Computed values

We ran DFT (LDA) on orthorhombic ordered Ba0.75Sr0.25O in Amm2, orthorhombic (remark: doubtful: it includes the strain energy of another functional's geometry) and found that its E_f is -2.70 eV/atom.

We ran r2SCAN+SOC on Hf2ZnAl in Pmmm and found that its E_f is -0.28 eV/atom.

We ran DFT (r2SCAN) on triclinic SnCd2Pb2Se5 in P-1, triclinic and found that its hole eff. mass (directional harmonic avg.) is 0.369 m_e.

When tetragonal TiCo2Si2 in I4/mmm, tetragonal is calculated with MS1, the atomic volume is 12.5 A^3/atom.

When tetragonal ordered PbHf0.5Ti0.5O3 in P4/mmm, tetragonal is calculated with hybrid DFT (HSE06) (remark: doubtful: it includes the strain energy of another functional's geometry), the E_f is -2.50 eV/atom.

We ran SOGGA on orthorhombic NiFe3 in Immm, orthorhombic (at 4 gigapascals) and found that its density of states within about 0.2 eV of the Fermi energy is 1.119 states/eV per atom, its Fermi velocity averaged over the Fermi surface is 2.518 10⁵ m/s, its spin polarisation of the electronic states near the Fermi level is -39.72 % and its maximum atom-resolved spin moment is 2.516 μB.

When hexagonal In4CoNi7 in P-6m2, hexagonal is calculated with DFT (r2SCAN), the computed VBM–CBM gap is 0.00 eV.

When monoclinic PtFe3 in P2/m, monoclinic is calculated with BEEF-vdW, the atomic volume is 13.3 A^3/atom. When PtFe3 (Pm-3m) is measured, the volume is 14.49 Å³/atom (diffraction).

When tetragonal HfGeO4 in I-4m2, tetragonal (using the TiGeO4 cell parameters) is calculated with mBJ, the computed VBM–CBM gap is 5.79 eV.

We ran MS-B86bl on TaCo5 in P-62m and found that its total magnetic moment per atom is 0.89 μB/atom.

When tetragonal MoTiNb2 in P4/mmm, tetragonal is calculated with PET-OMat-S (machine-learned potential), the minimum optical phonon frequency ω_min at the Γ point (imaginary modes negative) is 111.8 cm^-1.

When PbZn4S3Te2 in I4/mmm is calculated with WC, the density of states within about 0.2 eV of the Fermi energy is 0.229 states/eV per atom.